Simulation summary

formula & symmetry & case & measured & functional & result \\
\hline
antiperovskite AlLa$_3$C & - & - & - & LAK & DOS near E$_F$ (about ±0.2 eV) 0.458 states/eV per atom \\
Au$_3$Mo$_2$Mg & P4/mmm & - & - & DFT (PBEsol) & DOS near E$_F$ (about ±0.2 eV) 0.629 states/eV per atom; Voigt–Reuss–Hill shear modulus 63.80 GPa; Young's modulus (Voigt–Reuss–Hill average) 171.3 GPa; C$_{11}$ 260.3 GPa; C$_{12}$ 123.4 GPa; C$_{13}$ 155.9 GPa \\
Fe$_2$TaZr & P4/mmm & - & - & r2SCAN+SOC & DOS near E$_F$ (about ±0.2 eV) 0.679 states/eV per atom; maximum spin magnetic moment on a single atom 1.440 μ_B; magnitude of the largest atomic orbital magnetic moment 0.028 μ_B \\
InCu$_2$Ta & Fm-3m & - & - & hybrid DFT (HSE06) & DOS near E$_F$ (about ±0.2 eV) 0.364 states/eV per atom; avg. Fermi velocity v$_F$ 4.813 10⁵ m/s; Voigt–Reuss–Hill shear modulus 52.71 GPa; Young's modulus (Voigt–Reuss–Hill average) 141.7 GPa; C$_{11}$ 191.1 GPa; C$_{12}$ 131.5 GPa \\
α-cobalt metal & P6$_3$/mmc & - & ordered moment = 1.71 μB (powder, for Co) & PBEsol+SOC & DOS near E$_F$ (about ±0.2 eV) 0.867 states/eV per atom; maximum spin magnetic moment on a single atom 1.583 μ_B; magnitude of the largest atomic orbital magnetic moment 0.067 μ_B \\
AlHg$_2$ & Cmmm & - & - & DFT-LDA & DOS near E$_F$ (about ±0.2 eV) 0.354 states/eV per atom \\
PdHf & P4/nmm & - & - & WC & DOS near E$_F$ (about ±0.2 eV) 0.860 states/eV per atom \\
SnIrTe$_4$ & C2/m & +4.5% uniaxial strain along [001], other dimensions held & - & hybrid DFT (HSE06) & DOS near E$_F$ (about ±0.2 eV) 0.366 states/eV per atom; E(ε) − E(0) 21.03 meV per atom; σ (uniaxial, tension positive) 5.136 GPa \\
ReWS$_3$Se & P3m1 & - & - & vdW-DF2 & DOS near E$_F$ (about ±0.2 eV) 0.772 states/eV per atom \\
SnPdPtMg & F-43m & on the lattice of MgPtPdAl & - & DFT (r2SCAN) & DOS near E$_F$ (about ±0.2 eV) 0.300 states/eV per atom; avg. Fermi velocity v$_F$ 10.80 10⁵ m/s; direction-averaged Drude plasma frequency 8.042 eV; mean ρ$_0$ × λ over crystal directions 8.471 10⁻¹⁶ Ω m² \\
CaAuCuSi2 & I-4m2 & on the lattice of CaNiCuSi2 & - & hybrid DFT (HSE06) & DOS near E$_F$ (about ±0.2 eV) 0.238 states/eV per atom \\
Hf$_2$SiO & P6$_3$/mmc & - & - & DFT (PBEsol) & DOS near E$_F$ (about ±0.2 eV) 0.279 states/eV per atom \\
AlB2-type chromium diboride & - & +2.25% biaxial strain in the (11-20) plane, other dimensions held & unstrained CrB2 (hexagonal C32 (AlB2-type), P6/mmm): ordered moment = 0.5 μB (single crystal, for Cr, neutron scattering) & SOGGA & DOS near E$_F$ (about ±0.2 eV) 0.916 states/eV per atom; avg. Fermi velocity v$_F$ 2.529 10⁵ m/s; spin polarization around the Fermi energy 58.86 %; maximum spin magnetic moment on a single atom 0.651 μ_B; E(ε) − E(0) 14.57 meV per atom; mean in-plane stress (negative in compression) 13.23 GPa \\
AlAg$_2$Y$_3$ & P-3m1 & - & - & DFT (r2SCAN) & DOS near E$_F$ (about ±0.2 eV) 0.679 states/eV per atom; direction-averaged Drude plasma frequency 3.030 eV; ab-plane unscreened plasma frequency 3.259 eV; free-carrier plasma energy in the c direction 2.509 eV; mean ρ$_0$ × λ over crystal directions 20.49 10⁻¹⁶ Ω m²; ρ$_{0λ}$ within the basal plane 17.94 10⁻¹⁶ Ω m² \\
Ru$_3$Nb & Pm-3m & on the lattice of NbNi3 & - & DFT (r2SCAN) & DOS near E$_F$ (about ±0.2 eV) 0.822 states/eV per atom; avg. Fermi velocity v$_F$ 6.390 10⁵ m/s \\
Al$_4$AgMg & C2/m & +2.4% biaxial strain in the (001) plane & - & hybrid DFT (HSE06) & DOS near E$_F$ (about ±0.2 eV) 0.288 states/eV per atom; E(ε) − E(0) 6.193 meV per atom; mean in-plane stress (negative in compression) 2.315 GPa \\
C15 Cr$_2$Zr & - & - & - & hybrid DFT (HSE06) & DOS near E$_F$ (about ±0.2 eV) 0.450 states/eV per atom \\
Al$_4$V$_2$Hf & I4/mmm & on the lattice of HfV2Ga4 & - & WC & DOS near E$_F$ (about ±0.2 eV) 0.463 states/eV per atom \\
Sn$_4$CuPd$_2$ & R-3m & at 2 GPa & - & DFT-LDA & DOS near E$_F$ (about ±0.2 eV) 0.365 states/eV per atom \\
Al$_3$Cu$_2$Tb & P6/mmm & - & - & optB86b-vdW+U+SOC & DOS near E$_F$ (about ±0.2 eV) 0.256 states/eV per atom; maximum spin magnetic moment on a single atom 5.890 μ_B; magnitude of the largest atomic orbital magnetic moment 1.294 μ_B \\
LaPdZnSi2 & I-4m2 & on the lattice of LaPdZnGe2 & - & OFR2 & DOS near E$_F$ (about ±0.2 eV) 0.255 states/eV per atom \\
ZnNiPdCa$_2$ & Imm2 & at 20 GPa & - & HSE12 & DOS near E$_F$ (about ±0.2 eV) 0.312 states/eV per atom \\
Au$_3$PdN & Pm-3m & - & - & r2SCAN+rVV10 & DOS near E$_F$ (about ±0.2 eV) 0.139 states/eV per atom \\
CrV$_4$ & I4/m & - & - & DFT-LDA & DOS near E$_F$ (about ±0.2 eV) 1.399 states/eV per atom \\